DFT results

| compound | space group | case | functional | remark | result | expt. |
|---|---|---|---|---|---|---|
| C5 Hf1 Nb2 Ta2 | Imm2, #44 | - | DFT (r2SCAN) | - | density of states within about 0.2 eV of the Fermi level 0.279 states/eV per atom | - |
| B1 Ni3 | R-3c, #167 | at the lattice parameters of Ni<sub>3</sub>C | TPSS | doubtful | density of states within about 0.2 eV of the Fermi level 0.447 states/eV per atom | - |
| C1 Mo1 N2 Ta2 | Amm2, #38 | - | LAK | - | density of states within about 0.2 eV of the Fermi level 0.156 states/eV per atom | - |
| hcp Na | - | - | DFT-PBEsol | - | density of states within about 0.2 eV of the Fermi level 0.465 states/eV per atom; mean Fermi velocity 10.62 10⁵ m/s; shear modulus (Hill average) 2.49 GPa; Young's modulus (Hill average) 6.76 GPa; elastic constant C11 11.99 GPa; elastic constant C12 8.76 GPa | Na (Im-3m): Young's modulus 3.9 GPa (polycrystal, 295 K, nanoindentation); Na (bcc, Im-3m): shear modulus 2.53 GPa (298 K) |